Calculated properties

crystal  symmetry  case  method  remark  volume [Å³ per atom]  observed
trigonal BaZn<sub>2</sub>As<sub>2</sub>  P-3m1, trigonal  -2% (0001) biaxial strain  PET-OMAD-S (machine-learned potential)  -  22.9  unstrained BaZn2As2 (Pnma): volume 23.19 Å³/atom (diffraction)
C10H8Cl2F2N2Pt  P-1  -  rVV10  -  11.6  volume 11.95 Å³/atom (150 K, diffraction)
Ag  Fm-3m  +0.75% biaxial strain in the (110) plane  SCC-DFTB (tight binding)  -  19.4  unstrained Ag (Fm-3m): volume 16.87 Å³/atom (diffraction)
cubic PtN<sub>2</sub>  Pa-3, cubic  -1.6% (001) biaxial strain  r²SCAN  -  9.1  -
rhombohedral B<sub>2</sub>Al<sub>5</sub>P<sub>7</sub>  R3m, rhombohedral  -  HSE  -  17.9  -
tetragonal ZrTiPd<sub>2</sub>Cu<sub>2</sub>Al<sub>2</sub>  P-4m2, tetragonal  -  r2SCAN-L  -  15.2  -
GaAlBAs2P  P21  -  GGA-PBEsol  doubtful: it relaxed to a cell whose proportions differ from the given one's by over 8%  18.6  -
hexagonal Zr<sub>2</sub>SiC  P6<sub>3</sub>/mmc, hexagonal  -  GGA-PBEsol  -  15.8  -
monoclinic Sn<sub>5</sub>CdTe<sub>6</sub>  C2/m, monoclinic  -  SG4  -  30.0  -
orthorhombic Cr<sub>2</sub>HgN  Pmmn, orthorhombic  -  GGA-PBEsol  -  12.7  -
cubic TmMg<sub>3</sub>  Pm-3m, cubic  -  r²SCAN  -  25.8  -
Fe2TeSeS2  Pm  -  rMS-RPBEl  -  16.4  -
monoclinic Sn<sub>5</sub>SiC<sub>4</sub>  Cm, monoclinic  under an applied pressure of 16 GPa  r²SCAN  -  15.1  -
rhombohedral TiNbN<sub>2</sub>  R-3m, rhombohedral  -  r²SCAN  -  10.1  -
CsInCdCl6  P312  -  MS1  -  34.8  -
tetragonal Zr<sub>8</sub>Au<sub>2</sub>GaPd  P422, tetragonal  -  PET-OMat-S (machine-learned potential)  -  20.8  -